Simulation summary

[DFT (PBE)] ZrSi3O8 [#12]: mean distance from the Zr site to its 6 nearest neighbours = 2.068 Å
[DFT (LDA)] ordered In0.5Al0.5GaO3 [#8] (remark: doubtful: it includes the strain energy of another functional's geometry): formation energy = -2.34 eV/atom
[PBE+D3] mullite-type Bi2Al4O9: calculated band gap = 2.69 eV
[AM05] ordered Zr0.5Ti0.5Si2 [#22]: density of states within about 0.2 eV of the Fermi level = 0.353 states/eV per atom
[r²SCAN+D3(BJ)] tetragonal BaTiO3, +1.6% biaxial strain in the (100) plane (remark: without LO-TO splitting): highest zone-center phonon = 563 cm-1 [observed: unstrained BaTiO3 (P4mm): highest zone-centre phonon 519 cm⁻¹ (polycrystal, Raman)]
[DFT (PBE)] AgInSn [#156]: density = 7.856 g/cm³, mean distance to the nearest neighbour = 2.978 Å, lattice constant a = 3.409 Å, lattice constant c = 7.172 Å, mean distance from the Ag site to its 6 nearest neighbours = 2.983 Å
[DFT (PBEsol)] ordered Sc0.5In0.5N [#12], +2% biaxial strain in the (001) plane: longest distance from In to its first shell of neighbours = 2.378 Å, strain normal to the (001) plane = -1.167 %
[DFT (PBEsol)] kalsilite (KAlSiO4) [#173]: hole mass (harmonic mean over directions) = 1.959 m_e
[MACE-MPA-0 (machine-learned potential)] ordered Sn0.3Si0.2Ge0.5 [#160]: elastic constant C44 = 21.95 GPa, Poisson's ratio (Hill average) = 0.320, Vickers hardness (empirical estimate) = 3.909 GPa, longitudinal speed of sound in a polycrystal = 4.431 km/s, transverse speed of sound in a polycrystal = 2.282 km/s, elastic Debye temperature = 257.1 K
[DFT (PBEsol)] Li8PbO6 [R-3], +2.25% shear strain between [1-100] and [0001]: lowest optical phonon at the zone centre (negative if imaginary) = 170.6 cm⁻¹, mean electronic relative permittivity = 3.695, long-wavelength refractive index (mean over directions) = 1.922
[DFT (LDA)] Na3OCl [#221]: lattice constant a = 4.386 Å, density = 2.370 g/cm³, mean distance to the nearest neighbour = 2.375 Å [observed: a = 4.492 Å (295 K, powder X-ray diffraction)]
[DFT (PBE)] ordered In0.5Ga0.5Te, nanosheet: ionization potential = 5.36 eV
[DFT (PBEsol)] ordered Ga0.5Al0.5P0.5Sb0.5 [#25], +2% biaxial strain in the (010) plane, other dimensions held: mean distance to the nearest neighbour = 2.491 Å, shortest distance from Sb to its first shell of neighbours = 2.621 Å, longest distance from Sb to its first shell of neighbours = 2.650 Å
[DFT (PBEsol)] ordered Si0.5Ge0.25Sn0.25 [#160]: formation energy = 0.10 eV/atom
[DFT (PBEsol)] HfVO4 [#123], at 3 GPa: lattice constant a = 3.440 Å, lattice constant c = 4.837 Å, density = 8.511 g/cm³, mean distance to the nearest neighbour = 2.082 Å, shortest distance from O to its first shell of neighbours = 2.071 Å, longest distance from O to its first shell of neighbours = 2.529 Å
[DFT (PBEsol)] TaTi2Al6 [#21]: volume = 16.5 Å³/atom
[DFT (PBE)] ZrSiO4 [#115] (remark: doubtful: it includes the strain energy of another functional's geometry): formation energy = -2.52 eV/atom [observed: ZrSiO4 (I41/amd): formation enthalpy -2034 kJ/mol]
[GW (G0W0@LDA)] KTaO3 [Pm-3m], -1.6% biaxial strain in the (001) plane: calculated smallest direct gap = 4.359 eV [observed: unstrained KTaO3 (Pm-3m): smallest direct gap 4.15 eV (295 K, spectroscopic ellipsometry)]
[MACE-MPA-0 (machine-learned potential)] Hf2SiN4 [Cc]: bulk modulus = 149 GPa
[optB88-vdW] ordered Hg0.25Zn0.75S0.75Se0.25 [#156]: volume = 22.8 Å³/atom
[r²SCAN+rVV10] ordered Mg0.4Cd0.6O [#44]: calculated smallest direct gap = 0.929 eV
[PET-OMat-S (machine-learned potential)] MnCd3 [#123] (remark: doubtful: it relaxed to a cell whose proportions differ from the given one's by over 8%): elastic constant C44 = 53.39 GPa, highest zone-centre vibration of the computed cell = 166.8 cm⁻¹, Poisson's ratio (Hill average) = 0.257
[DFT (PBE)] InSbTe3, nanosheet, -3% biaxial strain in its plane: mean distance to the nearest neighbour = 2.947 Å, height between the outermost atoms = 7.478 Å, shortest distance from Te to its first shell of neighbours = 2.903 Å, longest distance from Te to its first shell of neighbours = 3.209 Å
[DFT (PBE)] FeCoB [#57], +1.5% uniaxial strain along [001]: volume = 8.9 Å³/atom